1. MnRb$_{2}$Br$_{4}$ (I4/mmm), Cs incorporated on the Rb sublattice, 1 in 8: M05 theoretical width of the largest electronic gap close to E$_{F}$ 5.635 eV, theoretical E$_{LUMO}$ − E$_{HOMO}$ 5.635 eV, total magnetic moment per cell 0.000 μB, largest local magnetic moment (spin contribution) 4.556 μB
2. MgF$_{2}$ (Pbcn): GGA-PBEsol average volume per atom 10.8 Å³ per atom [lab value: MgF2 (P42/mnm): volume = 10.88 Å³/atom (diffraction)]